Computed values

Experiment gives SiC (α, P63mc) a band gap of 3.03 eV. rSCAN predicts that monoclinic SiC (Cm) has a calculated E_gap of 2.4 eV.
As measured, MoTe2 (P63/mmc) has an electron affinity of 4.14 eV (film, 5.6 nm, UPS valence edge combined with the Tauc gap). LDA gives a sheet of 3R-MoTe2 (R3m) (1 layer) an electron affinity χ of 3.9 eV.
PBE predicts that the orthorhombic TiSe(001) surface (Pnma) (t_film = 9.3 Å) has a N(E) within ~0.2 eV of E_F of 1.396 states/eV per atom.
When Mn3Sn (P63/mmc) is measured, the ordered moment is 3 μB (for Mn, by neutron diffraction). r2SCAN predicts that hexagonal Mn3Sn (P63/mmc) has a largest atomic spin magnetic moment of 2.807 μ_B.
PBE gives Hf2SiGeO8 (Immm) (remark: doubtful: it includes the strain energy of another functional's geometry) an energy of mixing ΔE_mix (reference states: HfSiO4 and HfGeO4, both in space group Cmmm) of 1.018 meV atom⁻¹.
PBE0@PBE gives the delta-ZnCl2(100) surface (t_film = 12.8 Å) an electron affinity χ of 3.1 eV.
PBE+D3(BJ) predicts that a neutral vacant Se site (site 3 of 4) in δ-GaSe (supercell size: 48 atoms, chemical potential limit: Ga-rich) has a formation enthalpy of 1.7 eV.
PBE predicts that orthorhombic NbPS (Immm) has a N(E) within ~0.2 eV of E_F of 0.605 states/eV per atom.
PBEsol gives trigonal Sc2AlN3 (P-3m1) an a of 3.078 angstrom and a cell length c of 7.484 angstrom.
PBEsol predicts that rhombohedral ZnCdSn2O6 (R3) (remark: doubtful) has a direction-averaged optical dielectric constant of 4.931 and a long-wavelength refractive index n_∞ averaged over polarisation directions of 2.220.
Experimentally, bulk SnO2 (P42/mnm) has a band gap of 3.47 eV (298 K). r2SCAN gives the rutile SnO2(001) surface (t_film = 4.8 Å) a calculated lowest direct band-gap energy E_dir of 1.211 eV.
PBEsol predicts that the monoclinic BaSrF2I2(010) surface (P21/m) (t_film = 6.8 Å) has an average distance from each atom to its closest neighbor of 2.662 angstrom, a z_max − z_min of the slab's atomic positions of 4.940 angstrom and a shortest interatomic distance of 2.232 angstrom.
PBEsol gives the (11-20) surface of BeZn3S3Se (P3m1) (7.5 Å film) a surface energy per unit area of 0.4 J m⁻².
LDA gives the orthorhombic AgLiS(100) surface (Cmcm) (t_film = 9.0 Å) a surface energy per unit area of 0.4 J m⁻².
r2SCAN predicts that Hf substituting for Lu in rock salt LuBi (Fm-3m) (25% Hf substitution) has a N(E) within ~0.4 eV of E_F of 0.295 states/eV per atom.
PBE predicts that Bi substituting for Nb (site 3 of 3) in monoclinic TaNbCN (Pm) (substitution level 1/6) (remark: doubtful: it includes the strain energy of another functional's geometry) has an energy of substitution of 6.8 eV.